DFT results

According to PBE+D3(BJ), monoclinic MoCrO3S3 (space group Pm, no. 6) (P = 3 GPa) has a mean atomic volume of 17 Å³/atom.
At the PBEsol level, monoclinic TeSe5 (space group C2, no. 5) ((010) in-plane biaxial strain of +0.5%) shows a maximum first-shell Se–neighbour separation r_max of 2.665 Å and an ε_zz (z normal to the (010) plane) of -0.505 %.
Experiment gives unstrained SiO2 (P1) a volume of 14.74 Å³/atom (diffraction). At the Vashishta (force field) level, triclinic silica (space group P1, no. 1) ((001) in-plane biaxial strain of -3.6%) shows a mean atomic volume of 16 Å³/atom.
Experimentally, unstrained ZnIn2S4 (hexagonal layered, P63mc) has a band gap of 2.29 eV (powder, UV-Vis diffuse reflectance). At the optB88-vdW level, ZnIn2S4 (space group P63mc) (-2% uniaxial strain along [1-100]) (remark: doubtful: the gap is so narrow that the bands may be crossed or inverted) shows a computed bandgap energy of 0.1 eV.
According to PBE, HfZrO4 (space group Pc) (-3% biaxial strain in the (001) plane) (remark: doubtful) has a m_h* (harmonic average over directions) of 2.132 mₑ.
At the LDA level, CsCeO2 (space group P4/mmm) (+2% uniaxial strain along [001], other dimensions held) (remark: doubtful) shows a DOS within ~0.2 eV of E_F of 1.237 states/eV per atom and a spin polarization P close to the Fermi level of 53.85 %.
At the LDA level, monoclinic ordered Ge0.5Si0.5AsCl (space group C2, no. 5) ((001) in-plane biaxial strain of +0.75%) shows a computed lowest direct bandgap of 0.715 eV.
According to PBEsol, marcasite-type osmium diantimonide has a computed lowest direct bandgap of 0.780 eV.
In experiments on unstrained LaOBiS2 (layered BiS2-type, P4/nmm), the band gap is 1.1 eV (ceramic, 300 K, ultraviolet photoemission). At the HSE06@PBE level, tetragonal LaOBiS2 (space group P4/nmm, no. 129) (+0.75% [110] uniaxial strain) shows a computed bandgap energy of 1.3 eV.
According to PET-OMat-S (machine-learned potential), orthorhombic TaTi3Si4 (space group Pmmm, no. 47) (+1.5% [100] uniaxial strain) has an E_strain of 1.438 meV per atom and a uniaxial normal stress (compression negative) of 2.057 GPa.
At the PBEsol level, tetragonal strontium diazenide (space group I4/mmm, no. 139) shows a DOS within ~0.2 eV of E_F of 0.489 states/eV per atom and a mean Fermi velocity ⟨v_F⟩ of 5.352 10⁵ m/s.
At the MACE-MPA-0 (machine-learned potential) level, trigonal YLuO3 (space group P-3m1, no. 164) (remark: without LO-TO splitting) shows a highest phonon wavenumber at q = 0 (without LO–TO splitting) of 572 cm⁻¹.
At the r2SCAN level, SrO2 (space group I4/mmm) (at 4 GPa) shows a computed lowest direct bandgap of 3.455 eV.
According to PBE, trigonal Cd2BiAsS6 (space group P-31c, no. 163) has a mean atomic volume of 26 Å³/atom.
At the PBE+D3(BJ) level, Nb2Pt3SSe9 (space group P3m1) shows a ρ of 8.162 g/cm³, a mean nearest-neighbour distance of 2.537 Å, a lattice parameter along the a axis of 3.632 Å, a unit-cell parameter c of 26.96 Å and an average nearest-neighbor distance at the 6-coordinate Nb site of 2.606 Å.
In the lab, Ni (fcc, Fm-3m) shows a saturation moment per atom of 0.6 μB. According to LDA, Ni (space group Fm-3m) (spins ferromagnetic) has a magnetization M of 0.6 μB per atom.
At the EAM (force field) level, monoclinic FeCo2Ni3 (space group P2/m, no. 10) ((001) biaxial strain, ε_∥ = +1.5%, ε_⊥ = 0) shows an E_strain of 6.157 meV per atom and a mean in-plane stress σ_∥ (positive = tensile) of 5.575 GPa.
According to PET-OMat-S (machine-learned potential), Nb3CN2 (space group Immm) has a K_0 of 277 GPa.
According to PBEsol, hexagonal tungsten phosphide (space group P-6m2, no. 187) ((0001) in-plane biaxial strain of +3%) has an ε_zz (z normal to the (0001) plane) of -1.988 %.
At the r2SCAN level, SnSi2Ge3 (space group Cc) shows a m_e* of 0.27 mₑ.
At the PBE+rVV10L level, monoclinic Sn5Cd3O8 (space group Cm, no. 8) shows a computed lowest direct bandgap of 0.608 eV.
According to PET-MAD-S 1.6 (machine-learned potential), hexagonal Be2Mn (space group P6_3/mmc, no. 194) has a mean atomic volume of 8 Å³/atom.
According to PBEsol, tetragonal MnFe6Pt (space group P4/mmm, no. 123) (remark: doubtful) has a magnetization M of 0.6 μB per atom.
At the PBEsol level, SiTi (space group Fm-3m) (-1% biaxial strain in the (001) plane) shows a density of states at the Fermi level of 0.282 states/eV per atom, a mean Fermi velocity ⟨v_F⟩ of 3.174 10⁵ m/s and a mean in-plane stress σ_∥ (positive = tensile) of -3.244 GPa.